Computed values

formula; symmetry; functional; remark; result; measured
Mg2V3O8; #186; HSE06; the magnetic order is undecided; "maximum local magnetic moment 0.79 Bohr magnetons; magnetization 0.26 T; min(E_non-FM) − EFM 0.0 meV per magnetic atom"; -
La3MoS6; #10; r2SCAN+rVV10; -; "maximum local magnetic moment 1.79 Bohr magnetons; magnetization 0.00 T; min(E_non-FM) − EFM -35 meV per magnetic atom"; -
CuFeO2; Pna21; r2SCAN+U; -; "maximum local magnetic moment 3.68 Bohr magnetons; magnetization 0.00 T; min(E_non-FM) − EFM -228.9 meV per magnetic atom"; "CuFeO2 (delafosite, R-3m): ordered moment = 4.4 μB (for Fe); CuFeO2 (delafossite, rhombohedral, R-3m): saturation moment per atom = 1.25 μB (powder, in a saturating field, 8 K, pulsed-field magnetization)"
YV6W; #11; r2SCAN; the magnetic order is undecided; "maximum local magnetic moment 1.92 Bohr magnetons; magnetization 0.11 T; magnitude of the spin polarisation P at the Fermi energy 4 %"; -